Nb2S3Te [Imm2] by PBE+D3(BJ) → mass density 5.502 g cm⁻³, mean nearest-neighbor separation 2.511 Å, unit-cell edge length a 3.320 Å, b 25.54 Å, lattice constant c 5.832 Å, average Nb-site bond length (6 nearest neighbors) 2.550 Å
wurtzite GaP [#186] by GFN1-xTB (tight binding) → volume 22.5 Å³/atom; vs experiment: GaP (F-43m): volume 20.24 Å³/atom (diffraction)
CsRbCu2Hf2N4 [#121], (001) biaxial strain, ε = +1% by PET-OMAD-S (machine-learned potential) → volume 18.7 Å³/atom
Al3InSb2As2 [#25] by SevenNet-l3i5 (machine-learned potential) → formation enthalpy -0.26 eV atom⁻¹